Computed values

[RPBE] rock-salt NaF (Fm-3m), (001) surface, 11.4 Å film: specific surface energy = 0.27 J/m²
[PBEsol+D3(BJ)] CaF2 (Pnma), (010) surface, 8.9 Å film (remark: doubtful: it includes the strain energy of another functional's geometry): specific surface energy = 0.93 J/m²; vs lab value: CaF2 (fluorite, Fm-3m): surface energy = 0.45 J/m² (controlled cleavage)
[SCAN] Na7LiO4 (P-43m) (remark: doubtful: it includes the strain energy of another functional's geometry): ΔE_mix vs. Fm3̄m Li₂O and Fm3̄m Na₂O = 41.23 meV atom⁻¹
[DFT (PBE)] ordered Hf₀.₅Zr₀.₅Mo₂ (F4̄3m), neutral Mo-on-Hf antisite, supercell of 24 atoms: mean outward displacement of first-shell atoms from the defect site = -0.015 angstrom, displacement d_max of the most displaced host atom = 0.018 angstrom
[DFT (PBEsol)] AgGaNBr (R3m), (11-20) surface, 10.0 Å film: mean nearest-neighbour distance = 2.089 angstrom, slab thickness d between the centres of the outermost atoms = 11.78 angstrom, shortest interatomic contact = 1.851 angstrom
[DFT (PBE)] SiSe₂ (silicon diselenide) (I4̄2d), (110) surface plane, 12.1 Å thick: ionization potential (IP) = 6.18 eV
[DFT (PBEsol)] Pd₂Ni₃Ir₃Si₈ (Cm): enthalpy of formation = -0.66 eV per atom
[r2SCAN meta-GGA] TiSiO₄ (titanium orthosilicate) (F4̄3m), Si-site Al, 1/4 substitution: total magnetic moment per cell = 1 μ_B, maximum atom-resolved spin moment = 0.097 μ_B
[MACE-MPA-0 (machine-learned potential)] FePd (iron palladium) (P6̄m2): volume per atom = 14.1 Å³/atom
[SevenNet-0 (machine-learned potential)] Al₂SnO₅ (Cmcm): shear modulus (VRH average) = 73.26 GPa, aggregate Young's modulus Y (VRH) = 190.5 GPa, highest Γ-point phonon frequency of the simulation cell = 822.9 cm⁻¹, Poisson's ratio (Voigt–Reuss–Hill average) = 0.300, polycrystalline P-wave velocity = 7.445 km s⁻¹, aggregate shear-wave velocity V_S = 3.978 km s⁻¹
[HSE06@PBE] Cd₂ZnCl₆ (C2/m), 2D sheet, layer number N = 1: ionization potential (IP) = 8.87 eV
[DFT-LDA] hexagonal lithium peroxide (P6₃/mmc), neutral O vacancy, 32-atom host supercell, O-rich regime (remark: doubtful: it includes the strain energy of another functional's geometry): E_form = 1.30 eV
[revPBE] SnSiS₂Se₂ (P1) (remark: doubtful): m_e* = 0.40 m_0
[PET-OMat-S (machine-learned potential)] CoCu3 (Fm-3m), (110) surface, 6.1 Å film: specific surface energy = 1.65 J/m²
[DFT (PBEsol)] Ga₂Ta₃ (P4/mbm), (100) surface plane, 13.7 Å thick: WF = 4.45 eV
[HSE06 hybrid DFT] In₄GaP₂Sb₃ (Cm) (remark: doubtful: it includes the strain energy of another functional's geometry): ΔE_mix vs. Imm2 In₅P₂Sb₃ and Imm2 Ga₅P₂Sb₃ = 20.24 meV atom⁻¹
[vdW-DF-C09] Ga₂Al₃P₄As (Cm), Al-site Zn (site 2 of 3), 1/9 substitution (remark: doubtful: it includes the strain energy of another functional's geometry): ΔE_sub = 1.42 eV
[r2SCAN+rVV10] TaTi₂Se₆ (C2/m), 2D sheet, number of layers: 2: mean nearest-neighbour distance = 2.554 angstrom, thickness t measured between outermost atomic centres = 9.332 angstrom, average interlayer spacing = 6.171 angstrom
[SCAN] Ga₂AlP₂As (P3m1), (112̄0) surface plane, 4.0 Å thick: ionization potential (IP) = 5.86 eV
[r2SCAN meta-GGA] Na₂CuO₂ (Immm), (010) surface plane, 9.1 Å thick (remark: doubtful: it includes the strain energy of another functional's geometry): specific surface energy = 0.72 J/m²
[DFT-LDA] Ti₅CN₄ (C2/m), neutral Ti vacancy (next to 6 N), 30-atom cell, μ_i = μ_i(pure element) (remark: doubtful: it includes the strain energy of another functional's geometry): E_form = 4.58 eV
[BLYP] m-lithium metazirconate, (010) surface plane, 4.5 Å thick (remark: doubtful: it includes the strain energy of another functional's geometry): specific surface energy = 2.49 J/m²
[DFT-LDA] CsAlO₂ (cesium aluminate) (Fd3̄m): volume per atom = 16.4 Å³/atom; vs lab value: volume = 16.60 Å³/atom (diffraction)
[DFT (PBE)] tetradymite-type Sb₂SeTe₂: calculated energy of the lowest unoccupied state relative to the highest occupied state = 0.042 eV
[DFT (PBE)] MnP-type nickel germanide, (100) surface plane, 10.6 Å thick: WF = 4.62 eV
[DFT (PBEsol)] rock-salt cadmium(II) oxide, (110) surface plane, 6.7 Å thick: mean nearest-neighbour distance = 2.251 angstrom, slab thickness d between the centres of the outermost atoms = 4.833 angstrom, shortest interatomic contact = 2.242 angstrom
[DFT (PBEsol)] TiCuSb (P6₃/mmc): enthalpy of formation = -0.17 eV per atom
[r2SCAN0] ScInAl₂N₄ (P3m1), neutral N vacancy (next to 3 Al and 1 Sc), supercell of 32 atoms: calculated max. energy gap near E_F = 1.304 eV, calculated energy of the lowest unoccupied state relative to the highest occupied state = 0.000 eV
[DFT (PBEsol)] Y₂Sc₃N₅ (I4/mmm), (110) surface plane, 9.3 Å thick: specific surface energy = 1.05 J/m²
[HSE06 hybrid DFT] ordered Ba₀.₇₅Sr₀.₂₅S (Pm3̄m), neutral Sr self-interstitial, supercell of 32 atoms: calculated max. energy gap near E_F = 2.794 eV, total magnetic moment per cell = 2 μ_B, maximum atom-resolved spin moment = 0.057 μ_B
[r2SCAN meta-GGA] rhombohedral antimony (R3̄m), substitutional Si, 1/32 substitution: unit cell dimension a = 4.299 angstrom, unit-cell edge length c = 11.67 angstrom, average distance from the dopant site to its 6 nearest neighbors = 3.021 angstrom, relative change in volume per atom = -1.071 %
[PBE+D3(BJ)] TaW₃S₈ (Pmm2), neutral S vacancy (site 4 of 4), supercell of 24 atoms: electronic DOS in a window of about ±0.4 eV centered on the Fermi energy = 0.182 states/eV per atom